DFT results

| Crystal | Symmetry | Case | measured | Functional | Volume [Å³/atom] |
|---|---|---|---|---|---|
| orthorhombic GeO6Si2 | #21 | under biaxial strain of +1% in the (001) plane | - | DFT-LDA | 14.5 |
| BiOF | R-3m | -2.4% biaxial strain in the (0001) plane | unstrained BiOF (P4/nmm): volume 14.57 Å³/atom (diffraction) | DFT (PBEsol) | 14.9 |
| hexagonal Al5C3N | #194 | +1% strain applied along the [0001] axis | unstrained Al5C3N (P63mc): volume 11.22 Å³/atom (diffraction) | DFT (PBEsol) | 11.2 |
| hexagonal diamond silicon | #194 | -1% strain applied along the [1-100] axis | unstrained Si (Fd-3m): volume 20.02 Å³/atom (298 K, diffraction) | SCC-DFTB (tight binding) | 20.3 |
| YTaO4 | I-4m2 | - | YTaO4 (P2/c): volume 12.22 Å³/atom (diffraction) | MACE-MPA-0 (machine-learned potential) | 15.2 |
| Fe9CoPtPd | Pm | -1.6% uniaxial strain along [001] | - | PET-OMat-S (machine-learned potential) | 12.5 |
| tetragonal ordered Hf0.25Zr0.75S2 | #121 | - | - | DFT (PBE) | 20.9 |
| orthorhombic PtSi2Zr | #31 | under biaxial strain of -1.2% in the (010) plane | - | DFT (PBE) | 15.8 |
| orthorhombic TiW | #65 | under biaxial strain of -1% in the (001) plane | - | DFT (PBEsol) | 15.5 |
| CsCl-type AgZn | - | - | volume 15.72 Å³/atom (diffraction) | revPBE | 16.5 |
| rhombohedral silver indium selenide | #160 | - | AgInSe2 (I-42d): volume 27.00 Å³/atom (diffraction) | r2SCAN meta-GGA | 28.3 |
| CaF2-type cobalt disilicide | - | - | volume 12.87 Å³/atom (diffraction) | GFN1-xTB (tight binding) | 13.7 |